Simulation summary

When VWSi2 (Pmmm, orthorhombic) is calculated with SCAN, the formation energy is -0.06 eV/atom. We ran DFT-PBE on ScBN2 (Cm, monoclinic) and found that its calculated smallest direct gap is 0.778 eV. We ran GFN1-xTB (tight binding) on Sn2Ge5Si (Pm, monoclinic) and found that its volume is 25.4 Å³/atom. When cubic SrF2 (Fm-3m, cubic) (+1% biaxial strain in the (110) plane) is calculated with DFT-PBE, the energy relative to the unstrained cell is 1.166 meV/atom and the mean in-plane stress, positive in tension is 1.117 GPa. We ran DFT-PBE on FeCo6Pt7 (P4/mmm, tetragonal) (at 2.5 GPa) and found that its change in volume is -1.111 %. When rock-salt LuBi (Fm-3m) is calculated with WC, the density of states within about 0.2 eV of the Fermi level is 0.151 states/eV per atom and the mean Fermi velocity is 7.806 10⁵ m/s. When a sheet of GeTe (-1% biaxial strain in its plane) is calculated with WC, the ionization energy is 3.95 eV. When LiCr3Zn2O8 (R-3m, rhombohedral) is calculated with PBE+U, the formation energy is -2.09 eV/atom. We ran PBE0@PBE on LiAgCl2 (P4/mmm) and found that its calculated smallest direct gap is 5.633 eV. When Ca2RuO4 (Cmce, orthorhombic) (-2% biaxial strain in the (001) plane) is calculated with DFT-PBEsol, the calculated band gap is 0.00 eV. We ran DFT-PBEsol on VNbO4 (Pmma) (spins ferromagnetic) and found that its net magnetic moment is 0.33 μB/atom. We ran DFT-PBE on MgCd3Zn4O8 (P3m1, trigonal) (+2.25% biaxial strain in the (0001) plane, other dimensions held) (remark: doubtful) and found that its energy relative to the unstrained cell is 9.066 meV/atom. We ran HSE06@PBE on GaAlN2 (Pmn21, orthorhombic) and found that its calculated smallest direct gap is 4.283 eV. We ran PBE+D3(BJ) on InGaSSe (P-6m2, hexagonal) (-1.5% biaxial strain in the (0001) plane) and found that its lowest optical phonon at the zone centre (negative if imaginary) is 18.83 cm⁻¹. When Y3In2Ga3 (P-6m2, hexagonal) is calculated with DFT-PBE, the density of states within about 0.2 eV of the Fermi level is 0.870 states/eV per atom. We ran DFT-PBEsol on Al2PSb (R3m, rhombohedral) (+2% biaxial strain in the (0001) plane) and found that its volume is 25.4 Å³/atom. When CoPt5GeSi5 (Pm, monoclinic) is calculated with MACE-MPA-0 (machine-learned potential), the formation energy is -0.53 eV/atom. When CaLuScTe2Se2 (P2/m, monoclinic) is calculated with DFT-PBEsol, the lowest optical phonon at the zone centre (negative if imaginary) is 63.25 cm⁻¹. We ran GLLB-SC on WMoS2Se2 (P3m1, trigonal) (+2% uniaxial strain along [11-20]) and found that its calculated band gap is 1.13 eV. Experiment gives WMoS2Se2 (alloy, P63/mmc) an optical gap of 1.74 eV (nanostructure, UV-Vis absorbance). We ran DFT (LDA) on RuB2 (Pmmn) and found that its density of states within about 0.2 eV of the Fermi level is 0.218 states/eV per atom. When Na2PdI6 (I4/mmm, tetragonal) is calculated with DFT (r2SCAN), the formation energy is -0.79 eV/atom. We ran PET-OMat-S (machine-learned potential) on TaVC2 (P3m1, trigonal) (remark: without LO-TO splitting) and found that its highest zone-center phonon frequency is 668 cm-1. We ran DFT-PBE on a sheet of PbZnTe2 (+1% biaxial strain in its plane) and found that its mean distance to the nearest neighbour is 2.822 Å, its height between the outermost atoms is 5.203 Å, its shortest distance from Te to its first shell of neighbours is 2.623 Å and its longest distance from Te to its first shell of neighbours is 3.028 Å. When MgCd2ZnO4 (Pm, monoclinic) is calculated with DFT (r2SCAN), the formation energy is -1.73 eV/atom. When C54 NbSi2 (Fddd) is calculated with PET-MAD-S 1.6 (machine-learned potential), the lowest optical phonon at the zone centre (negative if imaginary) is 186.8 cm⁻¹. We ran PBE+U on Cd4Mn2O7 (Cmce, orthorhombic) and found that its formation energy is -1.52 eV/atom. We ran DFT-PBEsol on CsRbPb2Cl6 (P4/mmm, tetragonal) and found that its density is 3.965 g/cm³, its mean distance to the nearest neighbour is 3.034 Å, its lattice constant a is 5.615 Å, its lattice constant c is 11.23 Å and its mean distance from the Cl site to its 2 nearest neighbours is 2.808 Å. We ran TPSS on ZnTe (Cmcm, orthorhombic) (on the lattice of FeTe) and found that its density of states within about 0.4 eV of the Fermi level is 0.220 states/eV per atom. When luzonite-type Ga3AlAs4 (+1.2% biaxial strain in the (001) plane) is calculated with RPBE+D4, the hole mass (harmonic mean over directions) is 0.136 m_e, the energy relative to the unstrained cell is 2.129 meV/atom and the mean in-plane stress, positive in tension is 1.261 GPa. When W3MoSe8 (Pmm2, orthorhombic) is calculated with GW (G0W0@PBE), the calculated smallest direct gap is 1.357 eV. We ran HSEsol on Cs2PtCl6 (Fm-3m, cubic) (-1.5% uniaxial strain along [001]) and found that its calculated smallest direct gap is 3.406 eV. In experiments on unstrained Cs2PtCl6 (Fm-3m), the optical gap is 2.16 eV (powder). We ran rev-vdW-DF2 on Co2Pt3Al5 (Cmmm, orthorhombic) and found that its density of states within about 0.2 eV of the Fermi level is 0.523 states/eV per atom, its spin polarisation near the Fermi level is -13.29 % and its largest spin moment on one atom is 0.580 μB.